First-principles data

## anti-Ruddlesden–Popper Ba4As2O [I4/mmm], +0.8% biaxial strain in the (100) plane
GGA-PBEsol results
volume: 32.9 Å³/atom

## C11b tungsten disilicide
GGA-PBE results
volume: 13.7 Å³/atom
lab value: volume = 13.48 Å³/atom (diffraction)

## monoclinic NiVTe<sub>4</sub> [P2<sub>1</sub>/m, #11]
MACE-MPA-0 (machine-learned potential) results
volume: 25.8 Å³/atom

## cubic Ti<sub>3</sub>AlN [Pm-3m, #221]
LAK results
volume: 14.3 Å³/atom

## hcp ruthenium, +0.75% biaxial strain in the (0001) plane
r2SCAN meta-GGA results
volume: 13.7 Å³/atom
lab value: unstrained Ru (P63/mmc): volume = 13.55 Å³/atom (diffraction)

## monoclinic ScAlTa<sub>2</sub>O<sub>8</sub> [P2, #3]
GGA-PBEsol results
volume: 10.8 Å³/atom

## monoclinic CuInW<sub>2</sub>O<sub>8</sub> [P2, #3]
PBE+U results
volume: 12.3 Å³/atom
lab value: CuInW2O8 (C2/c): volume = 11.68 Å³/atom (diffraction)

## rock-salt KBr [Fm-3m]
optB88-vdW results
volume: 35.4 Å³/atom
lab value: volume = 35.94 Å³/atom (diffraction)

## hexagonal CrTi<sub>6</sub>C<sub>4</sub>Al [P-6m2, #187], -0.5% biaxial strain in the (0001) plane
MACE-MPA-0 (machine-learned potential) results
volume: 12.4 Å³/atom

## Sn2Si3CGe4 [R3m]
GFN1-xTB (tight binding) results
volume: 21.9 Å³/atom

## Zr2SnC MAX phase [P63/mmc]
PET-OMat-S (machine-learned potential) results
volume: 18.2 Å³/atom

## monoclinic CuPbVF<sub>7</sub> [C2, #5]
PBE+U results
volume: 13.9 Å³/atom

## Pt2GeSi [Pmc21], +1% biaxial strain in the (001) plane
GGA-PBEsol results
volume: 15.7 Å³/atom

## trigonal GaAl<sub>5</sub>P<sub>3</sub>As<sub>3</sub> [P3m1, #156], +2% biaxial strain in the (0001) plane
GGA-PBEsol results
volume: 22.2 Å³/atom

## Sr2ZrVO6 [P4/mmm], +3% biaxial strain in the (001) plane
GGA-PBE results
volume: 13.6 Å³/atom

## Ti5V3Si8 [Cmmm], +1% uniaxial strain along [001]
GGA-PBEsol results
volume: 13.6 Å³/atom

## monoclinic Ni<sub>2</sub>GeSi [P2<sub>1</sub>, #4]
MACE-MPA-0 (machine-learned potential) results
volume: 12.1 Å³/atom

## orthorhombic GeSi<sub>2</sub>O<sub>6</sub> [C222, #21], +3.6% biaxial strain in the (100) plane
MACE-MPA-0 (machine-learned potential) results
volume: 15.4 Å³/atom

## Sc4AsN3 [Cm]
r2SCAN meta-GGA results
volume: 17.1 Å³/atom

## Al3As2P [P3m1]
PBE+D3 results
volume: 22.3 Å³/atom

## TiZrO4 [I41/a]
MACE-MPA-0+D3(BJ) (machine-learned potential) results
volume: 11.0 Å³/atom

## Ti3VSi8 [Amm2], -0.8% biaxial strain in the (001) plane
PET-OMat-S (machine-learned potential) results
volume: 13.9 Å³/atom

## orthorhombic RuCuAl<sub>2</sub> [Amm2, #38], -1% biaxial strain in the (001) plane
PET-OMat-S (machine-learned potential) results
volume: 13.3 Å³/atom

## monoclinic Cu<sub>4</sub>In<sub>3</sub>AlO<sub>8</sub> [P2/m, #10], at 4 GPa
PET-OMat-S (machine-learned potential) results
volume: 12.8 Å³/atom

## cubic KMgLaMoO<sub>6</sub> [F-43m, #216]
PET-OMAD-S+D3(BJ) (machine-learned potential) results
volume: 12.1 Å³/atom

## cubic BeLa<sub>3</sub>PS<sub>4</sub> [P-43m, #215], +2% biaxial strain in the (001) plane
PET-OMAD-S (machine-learned potential) results
volume: 25.3 Å³/atom

## monoclinic Ga<sub>4</sub>PAs<sub>3</sub> [Pm, #6], at 1.5 GPa
GGA-PBEsol results
volume: 21.5 Å³/atom

## rhombohedral Ga<sub>3</sub>InO<sub>6</sub> [R3, #146]
MACE-MPA-0 (machine-learned potential) results
volume: 10.7 Å³/atom

## monoclinic TiCu<sub>3</sub>O<sub>4</sub> [P2/m, #10], at 4.5 GPa
GGA-PBEsol results
volume: 10.9 Å³/atom

## rhombohedral Sc<sub>2</sub>In<sub>2</sub>BN<sub>5</sub> [R3m, #160]
MACE-MPA-0 (machine-learned potential) results
volume: 11.1 Å³/atom

## trigonal calcium nitride hydride [P-3m1, #164]
GGA-PBE results
volume: 16.4 Å³/atom
lab value: Ca2NH (Fd-3m): volume = 16.28 Å³/atom (293 K, diffraction)

## orthorhombic PtNi<sub>3</sub>Si<sub>4</sub> [Amm2, #38]
GGA-PBE results
volume: 12.6 Å³/atom